Computed values

Compound  Space group  System  Functional  Volume [Å³/atom]  experiment
PtW  Pmma, orthorhombic  -2% equibiaxial strain in (100)  r2SCAN  15  -
VMo2WS8  Imm2, orthorhombic  -1.2% equibiaxial strain in (010)  r2SCAN+D3(BJ)  17  -
TaHf2ScO8  I-4, tetragonal  -  MACE-MPA-0 (machine-learned potential)  11  -
Fe3RuC4  R3, rhombohedral  -2.25% equibiaxial strain in (11-20)  PET-OMAD-S (machine-learned potential)  8  -
ZrV3Se6Te2  Pm, monoclinic  -  PBE+D3(BJ)  21  -
CuAl  Pm-3m, cubic  at 4 gigapascals  AM05  13  CuAl (C2/m) at ambient pressure: volume 14.03 Å³/atom (diffraction)
InGaAlP3  P63mc  -  PET-OMat-S (machine-learned potential)  23  -
AuInSn  Cm  +2% biaxial strain in the (001) plane  MACE-MPA-0 (machine-learned potential)  26  -
ZrHfO4  P-4m2, tetragonal  +1% equibiaxial strain in (001)  SevenNet-0 (machine-learned potential)  12  -
Mn3MgLi2O8  R-3m, rhombohedral  uniaxial strain ε = +1.2% along [0001]  PET-OMat-S (machine-learned potential)  10  -
Fe2WB3  C2/m, monoclinic  -  PBE  9  -
Zn2Ta  Fd-3m, cubic  -  r2SCAN  15  -
Ba2SrCaTi4O12  I4/mmm  -  PET-OMAD-S (machine-learned potential)  12  -
NiCoSi4  C2/m, monoclinic  -0.75% equibiaxial strain in (001)  SevenNet-l3i5 (machine-learned potential)  13  -
Pt2SSe  P-6m2, hexagonal  -  PBEsol  17  -
V3B4  Immm, orthorhombic  +2% equibiaxial strain in (010)  r2SCAN  9  unstrained V3B4 (Immm): volume 8.52 Å³/atom (diffraction)